First-principles data

Calculations on Ti5Nb3 (P4/mmm) with PET-OMAD-S (machine-learned potential) yield an average volume per atom of 16.8 Å^3/atom. Calculations on Ag2CuS4Sb (I-42m) with DFT (PBEsol) yield an average volume per atom of 21.7 Å^3/atom. Calculations on Al6CaCu (P4/mmm) with HSE06 hybrid DFT yield an average volume per atom of 18.9 Å^3/atom. Calculations on AuAg2Zn (P4/mmm) with HSE06 hybrid DFT yield an average volume per atom of 16.8 Å^3/atom. Calculations on FrKBrCl (P2/m) with r2SCAN meta-GGA yield an average volume per atom of 40.8 Å^3/atom. With PET-OMAD-S (machine-learned potential), we obtain for AlAs4Ga2In (Pmm2) (+1.6% biaxial strain parallel to (001)) an average volume per atom of 24.4 Å^3/atom. With DFT (PBEsol), we obtain for IrPtW2 (Cmmm) an average volume per atom of 14.9 Å^3/atom. Calculations on BaO7Te2Zn (Ama2) (-1% biaxial strain parallel to (001)) with MACE-MPA-0 (machine-learned potential) yield an average volume per atom of 14.8 Å^3/atom. In experiments on unstrained BaO7Te2Zn (Ama2), the volume is 14.12 Å³/atom (296 K, diffraction). With DFT (PBEsol), we obtain for Al2In (C2/m) an average volume per atom of 19.4 Å^3/atom. With r2SCAN meta-GGA, we obtain for Ni2ScSi2 (I4/mmm) an average volume per atom of 13.7 Å^3/atom. Calculations on alpha-N3Rb with DFT (PBEsol) yield an average volume per atom of 18.3 Å^3/atom. Calculations on AsBi4PSSe3 (Cm) with DFT (PBEsol) yield an average volume per atom of 25.9 Å^3/atom.